At the r²SCAN level, hexagonal Ti2Ga (space group P63/mmc) shows a cell volume per atom of 16.0 Å^3/atom. Measurements on it find a volume of 16.15 Å³/atom (diffraction).